First-principles data

With PET-OMAD-S (machine-learned potential), we obtain for Hf$_{2}$ZnN [No. 166] a single-crystal elastic constant C44 of 92.30 GPa, an ω$_{max}$(Γ) of the simulation cell of 528.0 1/cm, a ν$_{VRH}$ of 0.268, a speed of sound (longitudinal, polycrystalline) of 4.601 km s⁻¹, a S-wave velocity of the polycrystalline material of 2.591 km s⁻¹ and a Debye characteristic temperature from elastic data of 347.9 K.
With HSE06, we obtain for BaLa2Fe [R3m] a density of electronic states g(E) within roughly 0.4 eV on either side of the Fermi level of 0.867 states/eV per atom.
Calculations on fergusonite lutetium niobate with MGGAC yield a m$_{h}$* (harmonic average over directions) of 1.780 mₑ.
Calculations on TiTaRuNi$_{3}$ [No. 160] with BEEF-vdW yield a density of electronic states g(E) within roughly 0.4 eV on either side of the Fermi level of 1.245 states/eV per atom.
Calculations on Cr2Fe4CoRu [P-4m2] (1 + 1 superlattice) with PBEsol (remark: doubtful: the cells may be in different spin or electronic states, so their differences needn't come from the stated change) yield a net magnetic moment μ of 0.18 Bohr magnetons per atom.
With PET-OMat-S (machine-learned potential), we obtain for Hf$_{2}$RuRh [No. 123] (periodic 3/3 multilayer) an atomic volume of 17.2 Å3/atom.
Calculations on SrAgBiS3 [P21/m] with r2SCAN+D3(BJ) (remark: doubtful: it includes the strain energy of another functional's geometry) yield an enthalpy of formation of -1.07 eV atom⁻¹.
Calculations on VZnGa$_{2}$ [No. 119] with WC yield a calculated band-gap energy of 0.00 eV.
With MACE-MPA-0 (machine-learned potential), we obtain for BaSrSe4Te2 [P-4] (1 + 1 superlattice) a Debye characteristic temperature from elastic data of 161.4 K.
Calculations on ZrTiSi$_{2}$O$_{8}$ [No. 119] (periodic 1/1 multilayer) with r2SCAN yield an atomic volume of 10.4 Å3/atom.
With r2SCAN, we obtain for NaPoS$_{2}$ [No. 141] an atomic volume of 23.8 Å3/atom.
With r2SCAN, we obtain for Lu2NiIrAl4 [C2/m] (2 + 2 superlattice) an average distance from Ni to its 9 nearest neighbors of 2.625 angstrom and an average distance from Ir to its 9 nearest neighbors of 2.668 angstrom.
Calculations on Sr$_{2}$Fe$_{2}$BiAsN [No. 8] (periodic 1/1 multilayer) with r2SCAN (remark: not the ground state; doubtful) yield a density of electronic states g(E) within roughly 0.4 eV on either side of the Fermi level of 0.683 states/eV per atom, a modulus of rigidity (Hill average) of 33.20 GPa, a Young's modulus (Voigt–Reuss–Hill average) of 84.26 GPa, an ω$_{max}$(Γ) of the simulation cell of 841.3 1/cm, a ν$_{VRH}$ of 0.269 and a speed of sound (longitudinal, polycrystalline) of 3.930 km s⁻¹.
Calculations on Sc$_{2}$Zr$_{3}$Ti$_{3}$P$_{4}$ [No. 25] (periodic 1/1 multilayer) with r2SCAN yield a density of electronic states g(E) within roughly 0.4 eV on either side of the Fermi level of 0.679 states/eV per atom.
With PBEsol, we obtain for Mn$_{2}$FeIr$_{2}$CoGa$_{2}$ [No. 115] a calculated band-gap energy of 0.00 eV.
Calculations on Ti$_{2}$MgZnGa$_{2}$ [No. 187] (periodic 1/1 multilayer) with LDA yield a calculated band-gap energy of 0.00 eV.
Calculations on NbSeS [No. 166] (periodic 4/4 multilayer) with r2SCAN+D3(BJ) yield a calculated band-gap energy of 0.00 eV.
Calculations on WBC [No. 13] (periodic 2/2 multilayer) with r2SCAN yield a calculated band-gap energy of 0.00 eV.
Calculations on Ta$_{3}$Ni$_{2}$ [No. 139] with r2SCAN yield a density of electronic states g(E) within roughly 0.4 eV on either side of the Fermi level of 0.734 states/eV per atom.
Calculations on InBiTeSe [P3m1] (3 + 3 superlattice) with PBEsol yield a modulus of rigidity (Hill average) of 24.16 GPa, a Young's modulus (Voigt–Reuss–Hill average) of 60.45 GPa, a ν$_{VRH}$ of 0.251, a speed of sound (longitudinal, polycrystalline) of 3.124 km s⁻¹, a S-wave velocity of the polycrystalline material of 1.801 km s⁻¹ and a Debye characteristic temperature from elastic data of 192.5 K.
With r2SCAN, we obtain for Zr4In2AlGa [Cmmm] (1 + 1 superlattice) an atomic volume of 20.5 Å3/atom.
With PBEsol+DMFT, we obtain for MnFeCo$_{2}$Ge$_{2}$ [No. 26] (periodic 1/1 multilayer) a calculated band-gap energy of 0.00 eV.
Calculations on Ir$_{3}$Sn [No. 221] with r2SCAN yield a calculated band-gap energy of 0.00 eV.
Calculations on monoclinic Ge4SeSTe2 [Pm] (superlattice period 1 + 1) with rev-vdW-DF2 (remark: doubtful: the gap is so narrow that the bands may be inverted) yield an electron effective mass m* of 0.17 mₑ.
With TPSSh, we obtain for lanthanum(III) selenide (La$_{2}$Se$_{3}$) [No. 11] a strong-absorption onset (α = 10 μm⁻¹) of 2.719 eV, a R(589 nm) of 27.83 %, a RI at 589 nm of 3.227, a k at 589 nm of 0.136, a RI at 193 nm of 2.049 and a k at 193 nm of 2.213.
Calculations on MgAlGaSe$_{4}$ [No. 16] (periodic 1/1 multilayer) with HSE06 (remark: doubtful) yield a m$_{h}$* (harmonic average over directions) of 1.200 mₑ.
With r2SCAN, we obtain for V$_{2}$InC [No. 194] an enthalpy of formation of -0.46 eV atom⁻¹.
With LDA, we obtain for CoNiGa2 [P4/mmm] (1 + 1 superlattice) a density of electronic states g(E) within roughly 0.4 eV on either side of the Fermi level of 0.496 states/eV per atom.
With PBEsol, we obtain for Pt2AgGa [P4/mmm] an atomic volume of 15.1 Å3/atom.
With r2SCAN, we obtain for TaCo$_{2}$ [No. 227] (remark: doubtful) an atomic volume of 12.8 Å3/atom. Experiment gives TaCo2 (Fd-3m) a volume of 12.59 Å³/atom (diffraction).
Calculations on TiNbCo$_{4}$ [No. 216] (periodic 1/1 multilayer) with r2SCAN yield an atomic volume of 12.6 Å3/atom.
Calculations on Sc$_{2}$Co$_{3}$Ir$_{3}$B$_{4}$ [No. 191] (periodic 2/2 multilayer) with r2SCAN yield an enthalpy of formation of -0.52 eV atom⁻¹.